- ZrTiN2Cl2 in Pmm2: LDA (remark: without LO-TO splitting) top optical phonon 710 cm-1
- ZrTi3Si4 in Pmm2: PET-OMat-S (machine-learned potential) (remark: without LO-TO splitting) top optical phonon 386 cm-1
- 2H-CuGaO2 in P6_3/mmc, No. 194, (0001) in-plane biaxial strain of +1.6%: MACE-MPA-0+D3(BJ) (machine-learned potential) (remark: without LO-TO splitting) top optical phonon 680 cm-1; vs observed: unstrained CuGaO2 (rhombohedral delafossite, R-3m): highest zone-centre phonon = 729 cm⁻¹ (Raman spectroscopy)
- Al4Se3S in P3m1: PBE+D3(BJ) (remark: without LO-TO splitting) top optical phonon 471 cm-1